Simulation summary

We ran PET-OMat-S+D3(BJ) (machine-learned potential) on ordered Zn0.5Cd0.5Te [No. 115] and found that its lattice thermal conductivity at 300 K, averaged over x, y and z is 5.450 W m⁻¹ K⁻¹, its κ_L (⊥ c, 300 K) is 5.668 W m⁻¹ K⁻¹, its lattice thermal conductivity parallel to c (300 K) is 5.014 W m⁻¹ K⁻¹ and its average lattice thermal conductivity of the isotopically pure crystal at 300 K is 5.568 W m⁻¹ K⁻¹. As measured, Zn0.5Cd0.5Te (alloy, F-43m) has a thermal conductivity of 2.473 W/(m K) (295 K, photopyroelectric diffusivity and effusivity).

We ran DD-r²SCANH+SOC on KNaCdTe2 [No. 119] and found that its calculated minimum vertical band gap is 2.183 eV.

We ran PET-OMAD-S (machine-learned potential) on ordered Ga0.25Al0.75N [No. 160] (pressurized to 4 GPa) and found that its lattice thermal conductivity at 300 K, averaged over x, y and z is 136.7 W m⁻¹ K⁻¹, its κ_L (⊥ c, 300 K) is 174.2 W m⁻¹ K⁻¹ and its average lattice thermal conductivity of the isotopically pure crystal at 300 K is 142.7 W m⁻¹ K⁻¹.

We ran PET-OMAD-S (machine-learned potential) on SrBiAsO6 [P312] (+2.4% biaxial strain in the (0001) plane) and found that its lowest zone-centre optic mode frequency (negative when imaginary) is 113.1 cm-1.